Crystal & Symmetry & System & experiment & Theory & Remark & Result \\
\hline
ScHOSe & No. 11 & - & - & DFT (r2SCAN) & - & static dielectric constant 16.3 \\
Ba$_{2}$AgP & No. 166 & - & - & hybrid DFT (HSE06) & - & elastic constant C13 12.85 GPa; elastic constant C33 28.24 GPa; elastic constant C44 12.28 GPa; Poisson's ratio (Hill average) 0.258; longitudinal speed of sound in a polycrystal 2.899 km/s; transverse speed of sound in a polycrystal 1.656 km/s \\
Cr$_{2}$WRh$_{9}$ & No. 164 & - & - & hybrid DFT (HSE06) & doubtful & volume 13.7 Å³/atom \\
Ag$_{2}$Si & No. 166 & on the lattice of Li2Si & - & hybrid DFT (HSE06) & - & density of states within about 0.2 eV of the Fermi level 0.184 states/eV per atom \\
RhNiZn$_{2}$ & No. 123 & - & - & WC & - & computed band gap 0.00 eV \\
Li$_{4}$CaBi$_{2}$ & No. 166 & - & - & PET-OMat-S+D3(BJ) (machine-learned potential) & - & elastic constant C44 18.31 GPa; Poisson's ratio (Hill average) 0.177; longitudinal speed of sound in a polycrystal 3.466 km/s; transverse speed of sound in a polycrystal 2.172 km/s; elastic Debye temperature 255.5 K \\
WSSe & R3m & +1.5% biaxial strain in the (0001) plane, other dimensions held & WSSe (Janus 2H-type monolayer, P3m1): highest zone-centre phonon = 420 cm⁻¹ (monolayer, 298 K, Raman) & r2SCAN+D3(BJ) & without LO-TO splitting & highest zone-center phonon frequency 417 cm-1 \\
SrPdAu$_{4}$ & No. 187 & - & - & DFT (PBEsol) & - & density of states within about 0.2 eV of the Fermi level 0.264 states/eV per atom; shear modulus (Hill average) 44.55 GPa; Young's modulus (Hill average) 118.8 GPa; elastic constant C11 170.2 GPa; elastic constant C12 83.49 GPa; elastic constant C13 87.45 GPa \\
hafnium diselenide & No. 166 & -3% biaxial strain in the (0001) plane & - & r2SCAN+D3(BJ) & - & energy relative to the unstrained cell 22.87 meV/atom; mean in-plane stress, positive in tension -4.921 GPa \\
Cs2SrH4 & I4/mmm & - & - & WC & - & formation energy -0.49 eV/atom \\
BaAgGe$_{3}$ & No. 107 & - & - & DFT (r2SCAN) & - & density 6.674 g/cm³; mean distance to the nearest neighbour 2.825 Å; lattice constant a 4.672 Å; lattice constant c 10.56 Å; mean distance from the Ag site to its 5 nearest neighbours 2.657 Å \\
tI16-B$_{2}$CO & - & at 5 GPa & - & DFT (LDA) & - & volume 6.1 Å³/atom \\
Zn$_{3}$Si & No. 194 & - & - & DFT (r2SCAN) & - & formation energy 0.28 eV/atom \\
Ti$_{2}$PdAgAl$_{2}$ & No. 187 & - & - & PET-OMAD-S (machine-learned potential) & - & formation energy -0.43 eV/atom \\
Sc6Ni2RuIr3 & C2/m & - & - & DFT (r2SCAN) & - & volume 16.2 Å³/atom \\
TlZnInI$_{2}$Br$_{4}$ & No. 5 & - & - & TM & doubtful: the cell isn't fully relaxed & formation energy -0.90 eV/atom \\